SrAg6O4 (Pnna): calculated and measured properties

Volume: calculated: DFT-r2SCAN 16.44 Å³/atom | lab: 16.39 Å³/atom (diffraction)